PET-OMat-S (machine-learned potential) predicts that TiVO<sub>4</sub> (space group I-4m2) has a V/N of 11.6 A^3/atom. DFT (r2SCAN) gives InGa5N6 (space group P3m1) (+3% biaxial strain in the (0001) plane) a V/N of 12.6 A^3/atom. When Ag (Fm-3m) is measured, the volume is 17.06 Å³/atom (diffraction). DFT (PBE) predicts that Ag (space group P6/mmm) has a V/N of 18.2 A^3/atom. Experimentally, unstrained LaNi2 (Fd-3m) has a volume of 16.29 Å³/atom (diffraction). DFT (PBE) gives C15 LaNi<sub>2</sub> ((111) biaxial strain, ε = +0.5%) a V/N of 16.8 A^3/atom. DFT-LDA gives Ca2FeI6 (space group Fm-3m) a V/N of 30.6 A^3/atom. DFT (PBEsol) gives TaMoCSi (space group R3m) a V/N of 13.3 A^3/atom. As measured, AlCu (C2/m) has a volume of 14.03 Å³/atom (diffraction). DFT (r2SCAN) gives AlCu (space group P4/mmm) a V/N of 13.1 A^3/atom. GFN1-xTB (tight binding) predicts that ordered PbSe<sub>0.5</sub>Te<sub>0.5</sub> (space group R-3m) ((0001) biaxial strain, ε = -0.5%) has a V/N of 27.8 A^3/atom. DFT (PBE) predicts that CsRbPdHgI<sub>6</sub> (space group P4<sub>2</sub>/mmc) has a V/N of 44.6 A^3/atom. r²SCAN+rVV10 predicts that CdMgS2 (space group P3m1) has a V/N of 23.8 A^3/atom. MACE-MPA-0 (machine-learned potential) predicts that ordered GeS<sub>0.4</sub>Se<sub>0.6</sub> (space group Immm) (0.5 GPa) has a V/N of 21.6 A^3/atom. GFN1-xTB (tight binding) gives ordered Ge<sub>0.25</sub>Si<sub>0.75</sub> (space group P3m1) (uniaxial [0001] strain of -0.8%) a V/N of 22.5 A^3/atom. PET-OMAD-S (machine-learned potential) gives Sc2YInO6 (space group R3) (+0.5% biaxial strain in the (0001) plane) a V/N of 12.5 A^3/atom. LAK gives CoFe2O4 (space group Fd-3m) (+1% biaxial strain in the (001) plane) (remark: doubtful) a V/N of 11.1 A^3/atom. MACE-MPA-0 (machine-learned potential) gives NiAl<sub>7</sub> (space group C2/m) a V/N of 15.3 A^3/atom. GFN1-xTB (tight binding) gives In<sub>5</sub>GaN<sub>6</sub> (space group Cm) (uniaxial [001] strain of -1.6%) a V/N of 16.4 A^3/atom. Experiment gives SrZrO3 (Pnma) a volume of 13.79 Å³/atom (diffraction). DFT (PBE) gives cubic perovskite SrZrO<sub>3</sub> a V/N of 14.5 A^3/atom. DFT (PBEsol) gives NbNi<sub>9</sub>Al<sub>2</sub> (space group P4/mmm) (uniaxial [100] strain of +1.5%) a V/N of 11.3 A^3/atom. Experimentally, unstrained FeN (F-43m) has a volume of 9.99 Å³/atom (diffraction). DFT (PBE) gives zinc-blende FeN (space group F-43m) ((001) biaxial strain, ε = +1.2%) a V/N of 9.7 A^3/atom. DFT (r2SCAN) gives ordered LiTa<sub>0.5</sub>Nb<sub>0.5</sub>O<sub>3</sub> (space group R3) a V/N of 10.5 A^3/atom. In experiments on unstrained PtFe (P4/mmm), the volume is 13.80 Å³/atom (diffraction). DFT (PBEsol) predicts that L10 PtFe ((110) biaxial strain, ε = -1.5%) (remark: not the ground state) has a V/N of 13.1 A^3/atom. When unstrained CdTe (F-43m) is measured, the volume is 34.01 Å³/atom (diffraction). PBE+D3(BJ) predicts that cinnabar-type CdTe (space group P3<sub>1</sub>21) ((0001) biaxial strain, ε = -1.5%) has a V/N of 29.7 A^3/atom. DFT (PBE) predicts that TlIn2P3 (space group I-4m2) has a V/N of 27.1 A^3/atom. In experiments on unstrained Ba2MgWO6 (Fm-3m), the volume is 13.35 Å³/atom (diffraction). MACE-MPA-0 (machine-learned potential) predicts that double perovskite Ba2MgWO6 (space group Fm-3m) (-4.5% uniaxial strain along [001]) has a V/N of 13.7 A^3/atom.